Calculated properties

| formula | symmetry | functional | volume [Å³/atom] | lab value |
|---|---|---|---|---|
| trigonal Nb3SI4Cl3 | P3m1, #156 | r2SCAN+rVV10 | 28 | - |
| orthorhombic RuZn7Hg24Se32 | Fmm2, #42 | r2SCAN+rVV10 | 27 | - |
| (NH4)7SbH4(TeBr6)4 | P-43m | HSE06+D3 | 18 | - |
| tetragonal Y4GeSe3 | I4/mmm, #139 | r2SCAN | 24 | - |
| WZn3 | Pm-3m | r2SCAN | 14 | - |
| rhombohedral SbAsTe3 | R3m, #160 | r2SCAN+D4 | 31 | - |
| tetragonal BeHg3Se4 | I-42m, #121 | HSE06+D3 | 25 | - |
| orthorhombic MoZnTeO6 | P21212, #18 | r2SCAN+D4 | 13 | volume = 13.16 Å³/atom (293 K, diffraction) |
| cubic SnNi4Zr | F-43m, #216 | PBEsol | 13 | - |
| rhombohedral W5Nb3 | R-3m, #166 | r2SCAN | 17 | - |
| monoclinic Mo5SnO8 | P21/c, #14 | r2SCAN+U | 13 | - |
| Ga2CrTe4 | P-3m1 | r2SCAN+rVV10 | 29 | - |
| trigonal AgLiI2 | P3m1, #156 | r2SCAN+rVV10 | 33 | - |
| monoclinic SbTe5 | P2/m, #10 | r2SCAN+rVV10 | 32 | - |
| triclinic Ta8HgMg15N24 | P1, #1 | r2SCANh | 13 | - |
| C-type lanthanum sesquioxide | - | HSE06 | 18 | volume = 18.62 Å³/atom (diffraction) |